{"compound": "Ba3MgSb2O9", "space_group": "P63/mmc", "method": "a hybrid's calculation of manganese's light (HSE06 ΔSCF on r²SCAN+U's structure, scaled to measurement)", "energy of Mn²⁺'s emission [eV]": 2.152}
{"compound": "La3AlGe3", "space_group": "Imm2", "method": "r²SCAN+rVV10", "shear modulus [GPa]": 43, "Young's modulus [GPa]": 108}
{"compound": "eta-phase (Nb3Ni2Si)", "method": "PBEsol", "energy of formation [eV/atom]": -0.45}
{"compound": "NdCoSi2", "space_group": "Cmcm", "method": "r2SCAN", "energy of formation [eV/atom]": -0.71}
{"compound": "rock-salt YbO", "method": "r²SCAN+rVV10", "shear modulus [GPa]": 99, "Young's modulus [GPa]": 241}
{"compound": "CaLaGa3O7", "space_group": "Cmm2", "system": "(221) surface", "method": "r2SCAN", "surface energy [J/m2]": 1.08}
{"compound": "X2 phase Y2SiO5(20-1) surface", "method": "r2SCAN", "ionization energy [eV]": 6.57}
{"compound": "SrCuSeF", "space_group": "P4/nmm", "method": "an optimally tuned hybrid (PBE-based)", "tuned share of exact exchange at short range [%]": 25.4, "spread of the Wannier function that it's tuned on [Å²]": 2.58}